Computed values

| Formula | Space group | System | Theory | Result | lab value |
|---|---|---|---|---|---|
| CeMg | Pm-3m | - | PET-OMat-S (machine-learned potential) | volume 28.0 A^3/atom | volume 29.61 Å³/atom (diffraction) |
| A-type Y2O3 | P-3m1 | +3% shear strain between [11-20] and [0001] | HSE06@PBE | computed Eg^dir 6.334 eV | unstrained Y2O3 (Ia-3): band gap 5.6 eV (approximate) |